PBE+D3 run on anatase-type SnO2, +2.4% (001) biaxial strain finished: harmonic mean of the directional hole effective masses = 2.635 m₀
LAK run on cubic BAs, -2.4% (001) biaxial strain finished: theoretical Eg = 1.4 eV [observed: unstrained BAs (zincblende, F-43m): band gap = 1.82 eV]
PET-OMAD-S (machine-learned potential) run on orthorhombic ordered Sn0.5Si0.25Ge0.25O2 (space group Pmmm, orthorhombic), -1% (001) biaxial strain finished: elastic strain energy = 3.972 meV atom⁻¹, mean in-plane stress σ∥ (positive = tensile) = -6.212 GPa
LDA run on cubic GaN finished: Hill-averaged shear modulus GH = 110.0 GPa, E_VRH = 278.5 GPa, C11 = 284.8 GPa, C12 = 155.4 GPa, C44 = 156.9 GPa [observed: C11 = 285 GPa (4.7 K, picosecond acoustics); GaN (F-43m): Young's modulus = 293 GPa (film, Berkovich nanoindentation), C12 = 149 GPa (film, 515 nm, 295 K, surface Brillouin scattering), C44 = 157.7 GPa (film, 515 nm, 295 K, surface Brillouin scattering); GaN (P63mc): shear modulus = 123 GPa (isotropic average of measured elastic constants)]
HSE06 run on cubic Cs3Bi (space group Fm-3m, cubic) finished: theoretical Eg = 1.0 eV [observed: band gap = 0.55 eV (β)]
PBEsol run on rock-salt GeTe finished: mean atomic volume = 26 Å3/atom [observed: volume = 27.27 Å³/atom (diffraction)]
LDA run on cubic Fe7Pt (space group Im-3m, cubic), in the Fe7Co lattice finished: largest local spin magnetic moment μ_spin = 2.013 μB
PBEsol run on orthorhombic Fe5Ni (space group Cmmm, orthorhombic), [100] axis strained uniaxially by +0.5% finished: distance from Ni to its farthest first-shell neighbor = 2.413 Å, mean transverse strain ε_trans = -0.209 %
PBEsol run on tetragonal ordered Ba0.5Sr0.5Si2 (space group I-4m2, tetragonal), +0.75% (001) biaxial strain finished: mean atomic volume = 24 Å3/atom
PBE run on orthorhombic MoCr2Si6 (space group C222, orthorhombic) finished: E_f = -0.4 eV atom⁻¹
MACE-MPA-0 (machine-learned potential) run on monoclinic CuZr (space group Cm, monoclinic) finished: mean atomic volume = 18 Å3/atom
PBEsol run on tetragonal ordered PbZr0.5Ti0.5O3 (space group I4/m, tetragonal), +3% biaxial strain parallel to (001), zero out-of-plane strain finished: theoretical Eg = 2.1 eV
PBE run on Ni2ZnGe (space group Fm-3m), at 3 GPa finished: near-Fermi-level density of states (DOS, window half-width ≈ 0.2 eV) = 0.502 states/eV per atom, average electron speed at the Fermi level = 6.092 10⁵ m/s
PET-OMAD-S (machine-learned potential) run on rhombohedral ordered Hf0.4Zr0.6N (space group R-3m, rhombohedral), [1-100] axis strained uniaxially by +1.2% finished: mean atomic volume = 12 Å3/atom
r2SCAN run on monoclinic ordered Ga0.5Al0.5As0.5Sb0.5 (space group Cm, monoclinic) finished: effective mass of electrons = 0.10 m₀
PBE+D3(BJ) run on hexagonal MoVSe4 (space group P-6m2, hexagonal) finished: mean atomic volume = 19 Å3/atom
PBEsol run on tetragonal CaMnBi2 (space group P4/nmm, tetragonal), -3% (110) biaxial strain finished: near-Fermi-level density of states (DOS, window half-width ≈ 0.2 eV) = 0.401 states/eV per atom, largest local spin magnetic moment μ_spin = 3.549 μB, elastic strain energy = 15.78 meV atom⁻¹, mean in-plane stress σ∥ (positive = tensile) = -3.116 GPa [observed: unstrained CaMnBi2 (P4/nmm): ordered moment = 3.68 μB (single crystal, for Mn, 50 K, single-crystal neutron diffraction)]
LDA run on rhombohedral Zn2Sc3AlO8 (space group R-3m, rhombohedral), +2% (0001) biaxial strain finished: theoretical minimum direct band gap = 2.868 eV
rSCAN run on rhombohedral MgSnCSe (space group R3m, rhombohedral), [11-20] axis strained uniaxially by -2.4% finished: mean atomic volume = 22 Å3/atom
r2SCAN run on tetragonal Li2LuInO4 (space group I-4m2, tetragonal) finished: effective mass of electrons = 0.39 m₀
r2SCAN run on ThGeO4 (space group I41/a), +1.5% biaxial strain in the (001) plane finished: strain perpendicular to the (001) plane = -1.507 %
SevenNet-0+D3(BJ) (machine-learned potential) run on rhombohedral LiLaO2 (space group R-3m, rhombohedral) finished: mean atomic volume = 14 Å3/atom
PBE0@PBE run on ordered HfSe1.5S0.5, atomically thin sheet, -1.6% uniaxial strain along the shortest lattice vector finished: theoretical minimum direct band gap = 1.884 eV
LDA (VWN) run on rhombohedral ordered MgGe0.5Si0.5O3 (space group R3, rhombohedral) finished: theoretical minimum direct band gap = 4.454 eV